DFT results

compound & space group & system & functional & remark & result & measured \\
\hline
wurtzite MgTe & P63mc, no. 186 & -1.5% biaxial strain parallel to (0001) & GGA-PBE & - & lattice constant a 4.537 Å; lattice constant c 7.593 Å; density 3.727 g/cm³; mean distance to the nearest neighbour 2.797 Å; shortest distance from Te to its first shell of neighbours 2.797 Å; longest distance from Te to its first shell of neighbours 2.817 Å & unstrained MgTe (wurtzite, P63mc): a = 4.529, c = 7.345 Å, density = 3.85 g/cm³ \\
trigonal O1 Sn6 & P-31m, no. 162 & at p = 2 GPa & GGA-PBEsol & - & density of states within about 0.2 eV of the Fermi level 0.543 states/eV per atom & - \\
monoclinic C3 Hf4 N5 Zr4 & Cm, no. 8 & - & GGA-PBEsol & - & shortest distance from C to its first shell of neighbours 2.253 Å; longest distance from C to its first shell of neighbours 2.311 Å & - \\
V2Al3C4 & P63/mmc & - & GGA-PBE & - & lattice constant a 3.228 Å; lattice constant c 20.66 Å & - \\
S1 Se1 W1 & - & atomically thin sheet & LDA & - & lowest optical phonon at the zone centre (negative if imaginary) 198.3 cm⁻¹ & - \\
low cristobalite (SiO2) & - & - & GGA-PBEsol & - & lattice constant a 5.014 Å; density 2.276 g/cm³; mean distance to the nearest neighbour 1.630 Å; shortest distance from Si to its first shell of neighbours 1.630 Å; longest distance from Si to its first shell of neighbours 1.631 Å & a = 4.973, c = 6.95 Å (low-cristobalite, X-ray diffraction), density = 2.26 g/cm³ (cristobalite, X-ray density, phase in fly ash sintered at 1200 C, X-ray diffraction) \\
trigonal Hf2 N6 Nb3 Ti1 & P3m1, no. 156 & under uniaxial strain of +3% in the [11-20] direction & LDA & - & lattice constant a 3.095 Å; lattice constant c 14.95 Å; density 10.09 g/cm³; mean distance to the nearest neighbour 2.164 Å; shortest distance from Nb to its first shell of neighbours 2.176 Å; longest distance from Nb to its first shell of neighbours 2.232 Å & - \\
Ta2HfSnS4 & P-6m2 & - & GGA-PBE & doubtful: it includes the strain energy of another functional's geometry & formation energy -0.81 eV per atom & - \\
rhombohedral Co1 Fe6 Mn1 & R-3m, no. 166 & - & MEAM (force field) & - & lowest optical phonon at the zone centre (negative if imaginary) 128.2 cm⁻¹ & - \\
antifluorite Li2S & Fm-3m & - & PBE0@PBE & - & theoretical smallest direct gap 5.957 eV & - \\
monoclinic Hf2 Mo1 Si4 Ti1 & Pm, no. 6 & +2% biaxial strain parallel to (001) & r²SCAN & - & volume 16.0 Å³ per atom & - \\
rhombohedral O1 V1 & R-3m, no. 166 & under uniaxial strain of +0.5% in the [0001] direction & GGA-PBE & - & lattice constant a 3.181 Å; lattice constant c 6.628 Å; density 5.741 g/cm³; mean distance to the nearest neighbour 2.143 Å; shortest distance from O to its first shell of neighbours 2.143 Å; longest distance from O to its first shell of neighbours 2.143 Å & unstrained O1 V1 (rock-salt, Fm-3m): density = 5.758 g/cm³ (287 K) \\
hexagonal B1 N1 & P-6m2, no. 187 & - & GFN1-xTB (tight binding) & - & theoretical smallest direct gap 3.972 eV & B1 N1 (hexagonal (layered), P63/mmc): smallest direct gap = 6.42 eV (film, 300 K, photocurrent excitation spectroscopy) \\
CdSiN2 & R3m & - & PET-OMAD-S (machine-learned potential) & without LO-TO splitting & highest zone-center phonon 1065 cm⁻¹ & - \\
hexagonal S1 Se1 Ta1 & P-6m2, no. 187 & - & optB88-vdW & - & volume 21.4 Å³ per atom & - \\
monoclinic Al1 In3 N4 & Pc, no. 7 & +2% biaxial strain parallel to (001) & HSE06@PBE & - & theoretical band gap 1.16 eV & - \\